First-principles data

r²SCAN+D3(BJ) run on SnReS2Se2 in P3m1, -3% biaxial strain in the (0001) plane finished: strain normal to the (0001) plane = 1.955 %
DFT-PBEsol run on SrCu2As2 in P-3m1, #164, (0001) biaxial strain, ε = -2.4% finished: computed band gap = 0.0 eV; vs measured: unstrained SrCu2As2 (I4/mmm): band gap = 0 eV (metallic, no gap)
DFT-r2SCAN run on Sr2TiSnO6 in I4/m, #87 finished: computed smallest direct gap = 3.539 eV
PET-OMat-S (machine-learned potential) run on MnNi4 in I4/mmm, #139 finished: shear modulus (Hill average) = 93.60 GPa, Young's modulus (Hill average) = 221.0 GPa, elastic constant C11 = 252.1 GPa, elastic constant C12 = -17.18 GPa, elastic constant C13 = 90.76 GPa, elastic constant C33 = 225.5 GPa; vs measured: MnNi4 (alloy, Fm-3m): Young's modulus = 191 GPa (nanoindentation)
PET-OMat-S (machine-learned potential) run on Co3PdSi4 in R3, #146 finished: bulk modulus = 199 GPa
GFN1-xTB (tight binding) run on Ti4C3N in R-3m, #166, (0001) biaxial strain, ε = +0.75% finished: energy relative to the unstrained cell = 1.712 meV/atom, mean in-plane stress, positive in tension = 3.488 GPa
DFT-PBE run on TaNbO5 in Pm, #6, P = 4 GPa finished: computed band gap = 1.9 eV
revTPSS run on PdNiB2 in Pmn21, #31, lattice parameters set to FeNiB2 values finished: density of states within about 0.2 eV of the Fermi level = 0.329 states/eV per atom
PET-MAD-S 1.6 (machine-learned potential) run on Zr3Si3N8 in R-3m finished: bulk modulus = 246 GPa
DFT-r2SCAN run on B3 zinc monoxide finished: volume = 12 Å³/atom; vs measured: ZnO (P63mc): volume = 11.90 Å³/atom (298 K, diffraction)
DFT-r2SCAN run on NaLaScNbO6 in C2/m, #12, uniaxially strained by +1% along [100] finished: longest distance from Sc to its first shell of neighbours = 2.122 Å, mean transverse strain = -0.213 %
DFT-PBE run on CdHgZn6S8 in P3m1, #156, [11-20], [1-100] shear strain component = +6.75% finished: hole mass (harmonic mean over directions) = 0.464 m_e
DFT-PBE run on germanium carbide (GeC) in P-6m2, #187 finished: formation energy = 1.6 eV/atom
DFT-PBE run on Sr3Ti2SnO9 in P4/mmm, #123, (001) biaxial strain, ε = +4.5% finished: mean electron effective mass = 0.72 m_e
MEAM (force field) run on MnFe2Ni in P4mm, #99 finished: elastic constant C44 = 72.07 GPa, Poisson's ratio (Hill average) = 0.358, longitudinal speed of sound in a polycrystal = 5.429 km/s, transverse speed of sound in a polycrystal = 2.555 km/s, elastic Debye temperature = 376.5 K
DFT-PBEsol run on InAlSe3 in P63/mmc, #194 (remark: doubtful) finished: density of states within about 0.2 eV of the Fermi level = 0.018 states/eV per atom